First-principles data

r²SCAN gives cubic OsTcHf2 in No. 225 a volume of 17.1 Å³/atom.
r²SCAN predicts that trigonal HfNa2Sb2 in No. 164 has a volume of 27.5 Å³/atom.
r²SCAN predicts that cubic VMnLi4O8 in No. 216 has a volume of 9.9 Å³/atom.
r²SCAN predicts that KMoO3 in Pm-3m has a volume of 12.0 Å³/atom.
r2SCAN+rVV10 gives YB3O6 in Pca21 a volume of 8.4 Å³/atom.
rev-vdW-DF2 predicts that monoclinic Lu2NO2Cl5 in No. 8 has a volume of 25.0 Å³/atom.
r²SCAN predicts that hexagonal GaInYb in No. 186 has a volume of 23.1 Å³/atom.
vdW-DF-cx predicts that TlNbO3 in P4mm has a volume of 13.8 Å³/atom.
rev-vdW-DF2 gives orthorhombic AlScSe3 in No. 36 a volume of 24.9 Å³/atom.
r²SCAN predicts that tetragonal Rh2CaBaH6 in No. 99 has a volume of 11.0 Å³/atom.
Experimentally, HfGeTe4 (Cmc21) has a volume of 29.03 Å³/atom (290 K, diffraction). r2SCAN+D4 predicts that orthorhombic HfGeTe4 in No. 36 has a volume of 30.1 Å³/atom.
r²SCAN gives hexagonal Be2RaO3 in No. 189 a volume of 14.3 Å³/atom.
r2SCAN+rVV10 gives monoclinic Ga2SnGeO8B2 in No. 11 a volume of 11.7 Å³/atom.
r²SCAN predicts that Mg2NBr in Pmc21 (no spin) has a volume of 19.2 Å³/atom.
HSE06 gives orthorhombic AlGaPt2Ta2 in No. 63 a volume of 15.5 Å³/atom.
r2SCAN+rVV10 gives tetragonal RuNaP in No. 129 a volume of 17.4 Å³/atom.